Calculated properties

Calculations on ZnIn2S4 (space group P63mc) (-2% uniaxial strain along [1-100]) with HSE06+D3(BJ)-ATM yield a computed minimum vertical band gap of 0.965 eV. In experiments on unstrained ZnIn2S4 (hexagonal, P63mc), the band gap is 2.4 eV (powder, UV-vis diffuse reflectance). With HSE06@PBE, we obtain for orthorhombic PtZnO3 (space group No. 63) (pressure: 4 GPa) a computed minimum vertical band gap of 3.056 eV. Calculations on β-BeO ((001) biaxial strain, ε = -2%) with GW (G0W0@PBE) yield a computed minimum vertical band gap of 10.23 eV. Experimentally, unstrained BeO (P63mc) has a band gap of 10.6 eV. Calculations on cubic In2Ge2O7 (under biaxial strain of +1% in the (110) plane, other dimensions fixed) with PBEsol0 yield a computed minimum vertical band gap of 3.550 eV. Experimentally, unstrained In2Ge2O7 (C2/m) has a band gap of 4.43 eV. Calculations on monoclinic Zn3MgSSe3 (space group No. 6) with PBE0@PBE yield a computed minimum vertical band gap of 3.360 eV. Calculations on Rh2O3(II)-type In2O3 with LDA yield a computed minimum vertical band gap of 0.897 eV. In the lab, In2O3 (Ia-3) shows a band gap of 2.6 eV. Calculations on tetragonal GaLaBaO4 (space group No. 107) (-1.5% uniaxial strain parallel to [001]) with PBE yield a computed minimum vertical band gap of 3.250 eV. Calculations on SrTiO3 (space group P63/mmc) with HSE06 yield a computed minimum vertical band gap of 3.330 eV. Experimentally, SrTiO3 (Pm-3m) has a smallest direct gap of 3.74 eV (photoelectrolysis quantum efficiency).